DFT results

1. Ag-Ga compound AgGa3 in Pmm2, spin-orbit: if heavy: r2SCAN with the coupling to phonons Sommerfeld coefficient γ in r2SCAN, with any correction for spin-orbit coupling 5.04 mJ/(mol K²)
2. Nb3GaC in Cmcm: r2SCAN resistivity at 300 K of a square wire 8 nm wide in r2SCAN, with any correction for spin-orbit coupling 50.9 μΩ cm, Drude lifetime of the electrons at 300 K in r2SCAN, with any correction for spin-orbit coupling 9.0 fs, phonon-limited resistivity at 77 K by Ziman's formula in r2SCAN, with any correction for spin-orbit coupling 6.24 μΩ cm, plasma energy in r2SCAN, with any correction for spin-orbit coupling 3.34 eV, rise of the phonon-limited resistivity with temperature at 300 K in r2SCAN, with any correction for spin-orbit coupling 0.390 % per K, ratio of the highest to the lowest resistivity by direction in r2SCAN, with any correction for spin-orbit coupling 2.26
3. Cs-Hg-Cd compound Cs2Hg15Cd2 in R-3m: r2SCAN mean ε2 of the transitions between bands from 800 to 2500 nm 28.4, mean absorption of a small sphere in water from 700 to 1350 nm 4.9 μm² per μm³, mean absorption of a small sphere in water from 400 to 700 nm 14.4 μm² per μm³
4. RbLuF4 (rubidium lutetium fluoride) in Cmcm: r2SCAN formation energy -3.9 eV/atom
5. silver selenide in I4132: r2SCAN volume 21 Å³/atom [observed: Ag2Se (P212121): volume 19.80 Å³/atom (diffraction)]
6. GaZnNOF6 in P3: HSE06+D3 calculated band gap 5.0 eV
7. LuHfN2 (lutetium hafnium nitride) in I41/amd: PBEsol calculated band gap 0.0 eV
8. β-HfB2O5: HSE06 calculated least direct gap 6.41 eV
9. Mg2SiO4 in R-3: r2SCAN magnetic moment 0.0 μB/atom
10. Ni6CrO8 (nickel chromium oxide) in Immm: r2SCAN+U+rVV10 formation energy -1.3 eV/atom
11. MgSi9C9 in P3m1: PBEsol density 3.18 g/cm³, energy above competing phases 24 meV/atom
12. titanium dioxide in C2/m: r2SCAN magnetic moment 0.0 μB/atom
13. Te8S in C2: HSE06 volume 36 Å³/atom
14. Sb2TeO8 in P21/c: HSE06 formation energy -1.1 eV/atom
15. Mg2GeSe4 in I-42m: r2SCAN+rVV10 density 3.83 g/cm³, energy above competing phases 58 meV/atom, cohesive energy 3.58 eV/atom
16. CsTaO3 in P4mm, temperature: 300: r2SCAN lattice thermal conductivity in its best direction at 300 K by the Boltzmann equation in r2SCAN 5.22 W/(m K), mean lattice thermal conductivity with one isotope of each element at 300 K by the Boltzmann equation in r2SCAN 4.16 W/(m K), share of the heat-carrying phonons' scattering that is by four-phonon collisions at 300 K by the Boltzmann equation in r2SCAN 10.3 %, free path beyond which half of the heat is carried at 300 K by the Boltzmann equation in r2SCAN 7.4 nm, lattice thermal conductivity along a at 300 K by the Boltzmann equation in r2SCAN 5.22 W/(m K), lattice thermal conductivity along b at 300 K by the Boltzmann equation in r2SCAN 5.22 W/(m K)